First-principles data

When Zn(OH)Cl in P63mc, No. 186 is calculated with r2SCAN+rVV10, the computed band-gap energy is 3.5 eV.
We ran DFT-r2SCAN on ScPt6Bi2 in I4mm, No. 107 and found that its computed band-gap energy is 0.0 eV.
We ran DD-r2SCANH with spin-orbit coupling on Cs2MgBr4 in Pnma, No. 62 and found that its computed band-gap energy is 7.2 eV.
When Ca4Bi2O in Pnma, No. 62 is calculated with HSE06 with spin-orbit coupling, the computed band-gap energy is 0.9 eV.
We ran DFT-HSE06 on bismuth indate in R-3, No. 148 and found that its computed band-gap energy is 2.6 eV.
We ran DFT-HSE06 on Mg10Sb2Te7 in C2, No. 5 and found that its computed band-gap energy is 2.6 eV.
When Ni4Ga3Si in R3, No. 146 is calculated with DFT-r2SCAN, the computed band-gap energy is 0.0 eV.
We ran DFT-r2SCAN on Li2MgSiTe2Se2 in Pc, No. 7 and found that its computed band-gap energy is 2.5 eV.
When Cs2HfO2(O2) in C2/c is calculated with DFT-r2SCAN, the computed band-gap energy is 4.0 eV.
When CaTi4Sn3O12 in R-3, No. 148 is calculated with DFT-r2SCAN, the computed band-gap energy is 2.1 eV.
When inverse spinel nickel ferrite in Imma, No. 74 is calculated with DFT-HSE06, the computed band-gap energy is 2.5 eV.
We ran DFT-HSE06 on BiB3S6 in P63/m and found that its computed band-gap energy is 2.6 eV.
When K3HgInTeS3 in P21/c is calculated with DFT-HSE06, the computed band-gap energy is 2.3 eV.
When LuZnAsO in R-3m, No. 166 is calculated with DFT-HSE06, the computed band-gap energy is 1.1 eV.
When Lu3Bi(BO3)4 in R3, No. 146 is calculated with DFT-HSE06, the computed band-gap energy is 5.5 eV.
When LaBi2O4I in P4/mmm is calculated with DFT-r2SCAN, the computed band-gap energy is 1.6 eV.
When HfZr2Al12C12 in P-31m is calculated with DFT-HSE06, the computed band-gap energy is 0.3 eV.
When SmCo2P2 in Pnma is calculated with DFT-r2SCAN (remark: 4f levels left out), the computed band-gap energy is 0.0 eV.
We ran DFT-HSE06 on BaLa2MgSe5 in I4/mcm, No. 140 and found that its computed band-gap energy is 1.7 eV.
We ran DFT-r2SCAN on YAgTe2 in P-421m and found that its computed band-gap energy is 1.1 eV.
When Y2BeTe4 in Pnma, No. 62 is calculated with DFT-HSE06, the computed band-gap energy is 1.9 eV.
We ran DFT-HSE06 on NdPaO4 in P4/mmm, No. 123 (remark: 4f levels left out) and found that its computed band-gap energy is 3.8 eV.
When Bi2Pt2O7 in Fd-3m is calculated with DFT-HSE06, the computed band-gap energy is 2.1 eV.
We ran r2SCAN+rVV10 on Nd3AsTe3 in R3c, No. 161 (remark: 4f levels left out) and found that its computed band-gap energy is 0.9 eV.
We ran DFT-r2SCAN on KHf2TiN4 in R-3m, No. 166 and found that its computed band-gap energy is 0.0 eV.
When Cs2CaGeCl6 in Fm-3m, No. 225 is calculated with DFT-HSE06, the computed band-gap energy is 4.7 eV.
When FeAl in Imma is calculated with DFT-r2SCAN, the computed band-gap energy is 0.0 eV. Experimentally, FeAl (Pm-3m) has a band gap of 0 eV (metallic, no gap).
When Sc2MnCo3 in R-3m, No. 166 is calculated with DFT-r2SCAN, the computed band-gap energy is 0.0 eV.
We ran G0W0 with spin-orbit coupling on HgBe7Te8 in R3m and found that its computed band-gap energy is 1.4 eV.
When KNaNb2Te4 in Pnnm is calculated with DD-r2SCANH with spin-orbit coupling, the computed band-gap energy is 0.9 eV.
When Ra2Ba2O(O2)3 in P4/nmm, No. 129 is calculated with DFT-HSE06, the computed band-gap energy is 3.1 eV.
We ran DFT-HSE06 on Zr24Sn7RuO64 in Cm, No. 8 and found that its computed band-gap energy is 3.4 eV.